{"formula": "LiSrTiH6", "sg": "F-43m", "case": "neutral Ti vacancy, 36-atom cell", "xc": "DFT-PBEsol", "calculated widest band gap in the vicinity of the Fermi level [eV]": 0.291, "calculated HOMO-LUMO gap [eV]": 0.291}
{"formula": "Cd2In3GaO8", "sg": "R-3m", "xc": "DFT-PBE", "remark": "doubtful", "directionally averaged hole effective mass (harmonic mean) [m₀]": 1.581}
{"formula": "Ta2Nb2AsP3", "sg": "Cm", "xc": "DFT-PBE", "enthalpy of mixing ΔH_mix from the Cm end members Nb4AsP3 and Ta4AsP3 [meV/atom]": -1.100}
{"formula": "RhAsI", "sg": "P3m1", "case": "isolated sheet, layer number N = 1", "xc": "PBE+D3(BJ)", "mean density of states in a window of roughly ±0.2 eV centred on EF [states/eV per atom]": 0.712}
{"formula": "BaCaTiRuO6", "sg": "Pmmm", "xc": "DFT (LDA)", "ρ [g/cm^3]": 6.071, "average nearest-neighbor distance ⟨dNN⟩ [Å]": 2.075, "lattice parameter a [Å]": 3.807, "b [Å]": 5.463, "unit-cell edge length c [Å]": 5.555, "mean separation ⟨d⟩ between barium and its 12 closest neighbors [Å]": 2.765}
{"formula": "Au2CuSn3", "sg": "P-3m1", "case": "(10-10) surface, film thickness 3.7 Å", "xc": "vdW-DF-cx", "work function φ [eV]": 4.30}
{"formula": "Ni4AgCuSb2", "sg": "P4/mmm", "xc": "PET-OMat-S (machine-learned potential)", "volume [Å³/atom]": 14.2}
{"formula": "ordered Mg0.25Zn0.75S", "sg": "P3m1", "case": "neutral S vacancy (site 1 of 4), 32-atom simulation cell", "xc": "DFT-PBE", "average outward displacement of the defect's nearest neighbors [Å]": -0.173, "largest displacement magnitude among host-lattice atoms [Å]": 0.881}
{"formula": "Mg3Zr3Tl2", "sg": "Amm2", "case": "Nb substituting for Zr (site 1 of 2), 8.33% Nb", "xc": "LAK", "mean density of states in a window of roughly ±0.4 eV centred on EF [states/eV per atom]": 0.616}
{"formula": "CdZn2Te3", "sg": "P63mc", "xc": "DFT (r2SCAN)", "lattice parameter a [Å]": 4.407, "unit-cell edge length c [Å]": 21.93}
{"formula": "CsCl-type RuAl", "case": "(110) surface, film thickness 4.2 Å", "xc": "PET-OMat-S (machine-learned potential)", "γ_surf [J m-2]": 2.22}
{"formula": "In3AlN3Sb", "sg": "Pmm2", "case": "neutral Sb on the Al site, 32-atom simulation cell, with respect to the elemental phases", "xc": "SevenNet-l3i5 (machine-learned potential)", "defect formation enthalpy ΔHf [eV]": 1.78}
{"formula": "Mo", "sg": "Im-3m", "case": "(001) surface, 6.3 Å film", "xc": "DFT-PBE", "work function φ [eV]": 3.84, "measured": "work function 4.53 eV (bcc, single crystal, (001) face)"}
{"formula": "ordered CoGe0.5Si0.5", "sg": "C2/m", "case": "(100) surface, film thickness 5.8 Å", "xc": "DFT (r2SCAN)", "mean density of states in a window of roughly ±0.2 eV centred on EF [states/eV per atom]": 0.697}
{"formula": "Mo4Re", "sg": "C2/m", "xc": "DFT-PBE", "mean density of states in a window of roughly ±0.2 eV centred on EF [states/eV per atom]": 0.820}
{"formula": "TiBr3", "case": "Te-for-Br substitution in a sheet, Te doping level: 16.7%", "xc": "DFT-PBE", "mean density of states in a window of roughly ±0.4 eV centred on EF [states/eV per atom]": 0.338, "electron spin polarization in an energy window around EF [%]": 75.46, "total spin magnetic moment of the cell [Bohr magnetons]": 1, "largest atomic spin magnetic moment [Bohr magnetons]": 0.417}
{"formula": "HfNbN2", "sg": "Pmma", "xc": "DFT-PBEsol", "mean density of states in a window of roughly ±0.4 eV centred on EF [states/eV per atom]": 0.397}
{"formula": "Fe", "sg": "Fm-3m", "xc": "DFT-PBEsol", "remark": "doubtful", "magnetic moment [μB/atom]": 0.17, "measured": "Fe (bcc, Im-3m): saturation moment per atom 2.2 μB"}
{"formula": "NiAu", "sg": "C2/m", "xc": "DFT-PBEsol", "mean density of states in a window of roughly ±0.2 eV centred on EF [states/eV per atom]": 1.214, "mean Fermi velocity ⟨vF⟩ [10⁵ m/s]": 2.278, "electron spin polarization in an energy window around EF [%]": -61.32, "largest atomic spin magnetic moment [Bohr magnetons]": 0.411}
{"formula": "ZnGeO3 ilmenite", "case": "(11-20) surface, film thickness 7.5 Å", "xc": "HSE06@PBE", "E_vac − E_VBM [eV]": 8.62}
{"formula": "TaC", "sg": "I4/mmm", "case": "B-for-C substitution, 1-in-16 doping, with -1.6% equibiaxial strain parallel to (001)", "xc": "SCAN", "mean density of states in a window of roughly ±0.4 eV centred on EF [states/eV per atom]": 0.299}
{"formula": "LuNi2B2C", "sg": "I4/mmm", "xc": "DFT (r2SCAN)", "mean density of states in a window of roughly ±0.2 eV centred on EF [states/eV per atom]": 0.474}
{"formula": "ordered InP0.5Sb0.5", "sg": "R3m", "case": "(11-20) surface, film thickness 6.6 Å", "xc": "PET-MAD-S 1.6 (machine-learned potential)", "γ_surf [J m-2]": 0.54}
{"formula": "rutile MnF2", "sg": "P42/mnm", "case": "Ni-for-Mn substitution, 1 in every 8 substituted", "xc": "DFT (r2SCAN)", "total spin magnetic moment of the cell [Bohr magnetons]": 3, "largest atomic spin magnetic moment [Bohr magnetons]": 4.603}